First-principles data

| Crystal | Symmetry | Case | Theory | Remark | Result | observed |
|---|---|---|---|---|---|---|
| cubic double perovskite Sr2CaWO6 | - | at 8 GPa | vdW-DF-cx | - | cell volume per atom 13.3 Å³/atom | Sr2CaWO6 (P21/c) at ambient pressure: volume = 13.84 Å³/atom (293 K, diffraction) |
| YInN2 | Pm | - | MS2 | doubtful: it includes the strain energy of another functional's geometry | E_form -0.83 eV per atom | - |
| WAsBi | Pmn21 | - | PET-OMAD-S (machine-learned potential) | - | Voigt–Reuss–Hill shear modulus 55.30 GPa; VRH-averaged elastic modulus E 142.2 GPa | - |
| BiSbSe2Te | - | sheet, +2.25% biaxial strain in its plane | DFT (PBEsol) | - | E_strained − E_unstrained 7.286 meV atom⁻¹; mean in-plane stress (σxx + σyy)/2 (negative in compression) 1.695 N/m | - |
| Cr6Co6C | Fd-3m | - | DFT (PBE) | - | magnetic moment per atom 0.00 μ_B/atom | - |
| cubic SrSnO3 | Pm-3m | +2% uniaxial strain along [111], other dimensions held | DFT (PBEsol) | - | computed band gap 1.07 eV | unstrained SrSnO3 (Pnma): band gap = 4.16 eV |
| BaSrZrTiO6 | F-43m | - | DFT (PBEsol) | - | mass density 5.773 g/cm3; average nearest-neighbor distance 2.155 Å; lattice parameter a 8.089 Å; mean distance between the zirconium site and the 6 closest atoms 2.081 Å | - |
| PbCdS2 | R3m | at 4 GPa | PW91 | - | computed minimum vertical band gap 1.383 eV | - |
| Li2TaNbO6 | Pmm2 | - | DFT (PBE) | doubtful | effective mass of electrons 0.51 m_e | - |
| tetragonal BaO2 | I4/mmm | - | PBE0 | - | computed band gap 4.53 eV | - |
| In8As5Sb3 | Pm | - | DFT (PBE) | - | cell volume per atom 32.2 Å³/atom | - |
| LaBiAl2O6 | I-42m | +0.75% uniaxial strain along [100] | DFT (LDA) | - | computed band gap 2.28 eV | - |
| Sc3AlN4 | P21/m | -3.6% biaxial strain in the (001) plane, other dimensions held | DFT (r2SCAN) | - | E_strained − E_unstrained 54.39 meV atom⁻¹; mean biaxial stress (tension positive) -23.96 GPa | - |
| Cs2RbInF6 | Fm-3m | -4.5% uniaxial strain along [111] | PBE+D3(BJ) | - | computed minimum vertical band gap 5.719 eV | - |
| SnWO5 | Pm | +2.4% uniaxial strain along [100] | DFT (PBEsol) | - | cell volume per atom 13.8 Å³/atom | - |
| 3C-SiC | F-43m | +1.5% biaxial strain in the (001) plane | revPBE | - | cell volume per atom 10.8 Å³/atom | unstrained SiC (F-43m): volume = 10.35 Å³/atom (diffraction) |
| ZrTa3Si4 | Pm | - | DFT (PBEsol) | - | E_form -0.61 eV per atom | - |
| VReS4 | - | 2D sheet, +2% biaxial strain in its plane | hybrid DFT (HSE06) | - | computed band gap 1.27 eV | - |
| SnCSi | Cm | - | PET-MAD-S 1.6 (machine-learned potential) | without LO-TO splitting | highest optical phonon frequency at Γ 903 cm^-1 | - |
| Sn3S5Se | P3m1 | at 1.5 GPa | GW (G0W0@PBE) | - | computed band gap 1.43 eV | - |
| MgSiAs2O8 | Amm2 | -1% uniaxial strain along [010] | TASK | - | effective mass of electrons 0.50 m_e | - |
| La2GaAlO6 | P4/mmm | at 2.5 GPa | DFT (PBEsol) | doubtful | reciprocal of the direction-averaged inverse hole effective mass 0.884 m_e | - |
| 3C-GeC | - | - | DFT (LDA) | doubtful: it includes the strain energy of another functional's geometry | total energy with respect to the P63mc structure 0.24 meV atom⁻¹ | - |
| Fe3Co4PtPd4 | Pmm2 | -0.75% biaxial strain in the (010) plane | DFT (PBEsol) | - | density of electronic states g(E) within roughly 0.4 eV on either side of the Fermi level 0.847 states/eV per atom; spin polarisation near the Fermi level -53.90 %; largest atomic spin magnetic moment 2.966 Bohr magnetons; E_strained − E_unstrained 1.273 meV atom⁻¹; mean biaxial stress (tension positive) -2.118 GPa | - |